How well do first-principles methods describe DyGa3 (Pm-3m)?

Volume: calculated: BEEF-vdW 19.91 Å³/atom; DFT-r2SCAN 18.93 Å³/atom | measured: 19.48 Å³/atom (diffraction)